Calculated properties

fcc Ca in Fm-3m (at 6 GPa) was studied in LDA (remark: doubtful: the average over energy may be far from the value at the Fermi level itself, and can even change the other way), where its electronic DOS in a window of about ±0.2 eV centered on the Fermi energy equals 0.835 states/eV per atom.

Within PBEsol, γ-CuTi-type TiAg is found to have an electronic DOS in a window of about ±0.2 eV centered on the Fermi energy of 0.466 states/eV per atom, a Drude ħω_p (rms average over x, y and z) of 4.356 eV, an ab-plane unscreened plasma frequency of 4.712 eV, a bare c-axis plasma frequency ω_p,c of 3.538 eV, a directionally averaged resistivity–mean free path product of 17.22 10⁻¹⁶ Ω m² and a product of resistivity and electron mean free path in the ab plane of 16.38 10⁻¹⁶ Ω m².

Within AM05, LaIn3 in Pm-3m is found to have an electronic DOS in a window of about ±0.2 eV centered on the Fermi energy of 0.527 states/eV per atom.

Within rev-vdW-DF2, Si1 Ta1 V1 in P3m1 is found to have an electronic DOS in a window of about ±0.2 eV centered on the Fermi energy of 0.606 states/eV per atom.

Experiment gives LaH2 (Fm-3m) a plasma energy of 3.88 eV (film, ellipsometry). cubic lanthanum dihydride (-1% biaxial strain in the (001) plane) was studied in PBEsol, where its electronic DOS in a window of about ±0.2 eV centered on the Fermi energy equals 0.316 states/eV per atom, its mean Fermi velocity ⟨v_F⟩ equals 5.094 10⁵ m/s, its Drude ħω_p (rms average over x, y and z) equals 3.962 eV, its ab-plane unscreened plasma frequency equals 4.003 eV, its bare c-axis plasma frequency ω_p,c equals 3.879 eV and its directionally averaged resistivity–mean free path product equals 16.64 10⁻¹⁶ Ω m².

Within r2SCAN, Ir1 Nb1 in Pmma is found to have an electronic DOS in a window of about ±0.2 eV centered on the Fermi energy of 0.904 states/eV per atom, a mean Fermi velocity ⟨v_F⟩ of 4.383 10⁵ m/s, a Drude ħω_p (rms average over x, y and z) of 6.424 eV and a directionally averaged resistivity–mean free path product of 7.054 10⁻¹⁶ Ω m².

titanium monoselenide in P-6m2 was studied in PBEsol (remark: doubtful), where its electronic DOS in a window of about ±0.2 eV centered on the Fermi energy equals 0.210 states/eV per atom.

Within r2SCAN, ZrTiN2 in P-6m2 is found to have an electronic DOS in a window of about ±0.2 eV centered on the Fermi energy of 0.273 states/eV per atom, a mean Fermi velocity ⟨v_F⟩ of 5.251 10⁵ m/s, a Drude ħω_p (rms average over x, y and z) of 4.390 eV, an ab-plane unscreened plasma frequency of 3.424 eV, a bare c-axis plasma frequency ω_p,c of 5.864 eV and a directionally averaged resistivity–mean free path product of 14.37 10⁻¹⁶ Ω m².

Lu in P63/mmc (+2% biaxial strain in the (0001) plane) was studied in r2SCAN, where its electronic DOS in a window of about ±0.2 eV centered on the Fermi energy equals 1.639 states/eV per atom, its mean Fermi velocity ⟨v_F⟩ equals 3.068 10⁵ m/s, its Drude ħω_p (rms average over x, y and z) equals 4.054 eV, its ab-plane unscreened plasma frequency equals 3.449 eV, its bare c-axis plasma frequency ω_p,c equals 5.052 eV and its directionally averaged resistivity–mean free path product equals 10.36 10⁻¹⁶ Ω m².

Pt1 Te1 in P-6m2 was studied in r2SCAN, where its electronic DOS in a window of about ±0.2 eV centered on the Fermi energy equals 0.567 states/eV per atom, its mean Fermi velocity ⟨v_F⟩ equals 5.388 10⁵ m/s, its Drude ħω_p (rms average over x, y and z) equals 5.363 eV, its ab-plane unscreened plasma frequency equals 4.120 eV, its bare c-axis plasma frequency ω_p,c equals 7.234 eV and its directionally averaged resistivity–mean free path product equals 11.57 10⁻¹⁶ Ω m².

C1 Hf2 O1 in R-3m was studied in r2SCAN, where its electronic DOS in a window of about ±0.2 eV centered on the Fermi energy equals 0.248 states/eV per atom, its mean Fermi velocity ⟨v_F⟩ equals 7.441 10⁵ m/s, its Drude ħω_p (rms average over x, y and z) equals 6.175 eV, its ab-plane unscreened plasma frequency equals 7.085 eV, its bare c-axis plasma frequency ω_p,c equals 3.742 eV and its directionally averaged resistivity–mean free path product equals 12.02 10⁻¹⁶ Ω m².

Experimentally, NbC (Fm-3m) at ambient pressure has a Young's modulus of 580 GPa. Experimentally, NbC (cubic, Fm-3m) at ambient pressure has a shear modulus of 200 GPa (293 K). Experimentally, NbC (rock salt, Fm-3m) at ambient pressure has a C11 of 620 GPa (single crystal) and a C12 of 200 GPa (single crystal). Within PBEsol, rock-salt NbC in Fm-3m (at 5 GPa) is found to have an electronic DOS in a window of about ±0.2 eV centered on the Fermi energy of 0.355 states/eV per atom, a mean Fermi velocity ⟨v_F⟩ of 8.307 10⁵ m/s, an isotropic shear modulus μ (Hill approximation) of 221.8 GPa, a Hill Young's modulus E_H of 547.4 GPa, a single-crystal elastic constant C11 of 766.3 GPa and a single-crystal elastic constant C12 of 131.0 GPa.

Within RPBE, rock-salt scandium antimonide is found to have an electronic DOS in a window of about ±0.2 eV centered on the Fermi energy of 0.178 states/eV per atom and a mean Fermi velocity ⟨v_F⟩ of 6.416 10⁵ m/s.

B1 titanium monocarbide (+0.8% biaxial strain in the (001) plane) was studied in optB88-vdW, where its electronic DOS in a window of about ±0.2 eV centered on the Fermi energy equals 0.147 states/eV per atom, its Drude ħω_p (rms average over x, y and z) equals 3.522 eV, its ab-plane unscreened plasma frequency equals 3.534 eV, its bare c-axis plasma frequency ω_p,c equals 3.499 eV, its directionally averaged resistivity–mean free path product equals 24.40 10⁻¹⁶ Ω m² and its product of resistivity and electron mean free path in the ab plane equals 24.15 10⁻¹⁶ Ω m².

Within r2SCAN, ordered Hf0.5Zr0.5C in P-6m2 is found to have an electronic DOS in a window of about ±0.2 eV centered on the Fermi energy of 0.080 states/eV per atom.

Zr3Al in Pm-3m was studied in PBE+SOC, where its electronic DOS in a window of about ±0.2 eV centered on the Fermi energy equals 0.721 states/eV per atom and its mean Fermi velocity ⟨v_F⟩ equals 3.390 10⁵ m/s.